Simulation summary

Q: What does PBE0 give for silver bismuth ditelluride (AgBiTe2) [R3m, #160] (remark: doubtful: it relaxed to a cell whose proportions differ from the given one's by over 8%)?
A: The volume is 37.7 Å³/atom.
In experiments on AgBiTe2 (P-3m1), the volume is 29.89 Å³/atom (diffraction).

Task: estimate the GGA-PBEsol result for Ti5Ni3 [P4/mmm] (+1.2% biaxial strain in the (001) plane).
Answer: volume 13.9 Å³/atom

Task: estimate the r²SCAN result for AlAg4Sc5 [P4/mmm, #123].
Answer: volume 19.8 Å³/atom

Task: estimate the GGA-PBEsol result for CuAu3Mn [C2/c, #15].
Answer: volume 15.3 Å³/atom

Q: What does DFT-LDA give for Ni3VHf2 [R-3m, #166]?
A: The volume is 13.5 Å³/atom.

Task: estimate the MACE-MPA-0 (machine-learned potential) result for RbVBr3 [P63/mmc].
Answer: volume 32.8 Å³/atom
When it is measured, the volume is 29.85 Å³/atom (diffraction).

Task: estimate the MACE-MPA-0 (machine-learned potential) result for Al5Co2Ta [I4/mmm, #139].
Answer: volume 13.8 Å³/atom

Task: estimate the SOGGA11 result for Pd2Fe7 [P-3m1, #164].
Answer: volume 13.4 Å³/atom